Calculated properties

| Compound | Symmetry | System | Method | Volume [Å³ per atom] | experimental value |
|---|---|---|---|---|---|
| O₂STeTh₂ | P4mm, no. 99 | no spin | r2SCAN meta-GGA | 20.7 | - |
| BrClNb | F4̄3m, no. 216 | - | HSE06+D3 | 20.7 | - |
| CaThSc2Si2 | P4/nmm | - | r2SCAN meta-GGA | 24.2 | - |
| BeNa₂O₂ | P2₁/c, no. 14 | - | r2SCAN meta-GGA | 11.6 | BeNa2O2 (P21): volume 11.89 Å³/atom (diffraction) |
| Nb₄SiSn₂V | I4/mcm, no. 140 | - | DFT (PBEsol) | 17.1 | - |
| baddeleyite-type NbON | P21/c | - | r²SCAN+rVV10 | 10.7 | volume 10.65 Å³/atom (diffraction) |
| Cd₂F₆Hg | Immm, no. 71 | - | r²SCAN+rVV10 | 13.2 | - |
| In₂S₅Zn₂ | R3m, no. 160 | - | r²SCAN+rVV10 | 21.6 | volume 22.00 Å³/atom (diffraction) |